PET-OMat-S (machine-learned potential) predicts that AuCoSn2 (R3, No. 146) has a volume of 20.2 Å^3/atom.
PBEsol predicts that In3Ga2AlP6 (C222) has a directionally averaged hole effective mass (harmonic mean) of 0.192 mₑ, a Hill shear modulus of 39.51 GPa, a Young's modulus (Voigt–Reuss–Hill average) of 100.9 GPa, a VRH Poisson's ratio of 0.277 and an empirically estimated Vickers hardness of 5.966 GPa.
PBEsol gives Mg3CTe (Pm-3m, No. 221) (+1.2% (001) biaxial strain) a minimum optical phonon frequency ω_min at the Γ point (imaginary modes negative) of 109.5 cm^-1.
PBEsol gives Al5N2Sb2As (C2) an E_f of -0.47 eV/atom.
AM05 predicts that ZnP4 (zinc tetraphosphide) (P21/c, No. 14) (remark: doubtful: it includes the strain energy of another functional's geometry) has an E_f of -0.10 eV/atom.
GFN1-xTB (tight binding) gives ordered CoGe0.25Si0.75 (R3, No. 146) (+2.4% shear, axes [0001] and [11-20]) a total energy per atom referenced to zero strain of 1.719 meV atom⁻¹ and a shear component of the stress tensor of 1.958 GPa.
r2SCAN gives IrNi7Si8 (Cm, No. 8) (at 4 gigapascals) a DOS within ~0.4 eV of E_F of 0.241 states/eV per atom.
PBEsol predicts that Ga2Al2N3As (P3m1) has a DOS within ~0.2 eV of E_F of 0.139 states/eV per atom.
PBE gives InP (indium(III) phosphide) (P-6m2, No. 187) a DOS within ~0.2 eV of E_F of 0.505 states/eV per atom, an average electron speed at the Fermi level of 8.170 10⁵ m/s and an energy relative to wurtzite of 401.9 meV atom⁻¹.
PBE predicts that a sheet of Ta3Se2S4 has an electron work function of 5.70 eV.
PBEsol gives NbSiC2 (Pm, No. 6) (+3.6% (001) biaxial strain) (remark: doubtful: the average over energy may be far from the value at the Fermi level itself, and can even change the other way) a DOS within ~0.4 eV of E_F of 0.334 states/eV per atom.
TPSS gives Ag2CuAl (C2/c) a DOS within ~0.4 eV of E_F of 0.271 states/eV per atom.
PBE predicts that Sr2HfPbO6 (P4/m, No. 83) has an E_f of -2.53 eV/atom.
PBEsol gives Ta4Ti2N3 (C2/m, No. 12) an E_f of -1.25 eV/atom.
MACE-MPA-0 (machine-learned potential) predicts that FeCo3PtNi3 (P-4m2, No. 115) (remark: without LO-TO splitting) has a highest-frequency Γ mode without LO–TO splitting of 240 cm^-1.
PBE predicts that B2 W0.5Mo0.5 (Pm-3m, No. 221) (initial space group P4/mmm) (remark: doubtful: it includes the strain energy of another functional's geometry) has a total energy with respect to the CsCl structure type of 2.07 meV atom⁻¹.
PET-OMat-S (machine-learned potential) gives ordered Sc0.4In0.2Al0.4N (C2/c, No. 15) a volume of 10.7 Å^3/atom.
PBE gives rock-salt CaS (Fm-3m) a volume of 23.5 Å^3/atom. As measured, it has a volume of 23.03 Å³/atom (diffraction).
PBE gives CSi2O6 (C2) a S-wave velocity of the polycrystalline material of 4.742 km/s and a Debye temperature Θ_D from the average sound velocity of 706.0 K.
PBE predicts that Ta2O5 (I4/mmm) has a volume of 19.1 Å^3/atom. As measured, Ta2O5 (Pmmm) has a volume of 12.73 Å³/atom (diffraction).
HSE06@PBE gives ordered Ge0.3Si0.7 (Cm, No. 8) a calculated minimum direct band gap of 1.386 eV.
GW (G0W0@PBE) predicts that LaYS3 (P3m1) (+1% uniaxial strain along [11-20], other dimensions held) has a calculated VBM–CBM gap of 3.10 eV. In the lab, unstrained LaYS3 (P21/m) shows a band gap of 2.0 eV (at an unstated temperature).
HSE06 predicts that NaBaTiNbO6 (F-43m, No. 216) has a calculated VBM–CBM gap of 3.04 eV.
PBEsol gives PdRuGe (P63/mmc, No. 194) (constrained to the PdNiGe lattice) an average distance from each atom to its closest neighbor of 2.485 Å and an average nearest-neighbor distance at the 14-coordinate Ru site of 2.731 Å.
r2SCAN predicts that NiPS3 (nickel thiophosphate) (C2/m, No. 12) (remark: not the ground state) has a calculated VBM–CBM gap of 0.53 eV. In experiments on it, the optical gap is 1.8 eV (roughly, the onset of absorption above weak d–d peaks, between 10 and 400 K, by spectroscopic ellipsometry, on a single crystal).
PBEsol predicts that Hf2GeSiSe2 (P-4m2) has a bulk modulus B of 123 GPa.
PET-OMAD-S (machine-learned potential) predicts that ordered PbS0.5Se0.5 (R-3m, No. 166) (+2.4% (10-10) biaxial strain) has a volume of 27.6 Å^3/atom.
PBE predicts that BeY2As2Te (P-6m2, No. 187) has an electron effective mass m* of 0.56 mₑ.
LDA gives Sn2Si3Ge5 (Imm2) (+3% uniaxial strain along [010], other dimensions held) a total energy per atom referenced to zero strain of 9.098 meV atom⁻¹ and a tension-positive uniaxial stress of 4.104 GPa.
LAK gives C3Si5 (P3m1) a volume of 11.4 Å^3/atom.
rVV10 gives Ge2V2Te5 (P-3m1, No. 164) (remark: without LO-TO splitting) a highest-frequency Γ mode without LO–TO splitting of 177 cm^-1.
PBE gives Li2PbGa (P4/mmm, No. 123) an E_f of -0.24 eV/atom.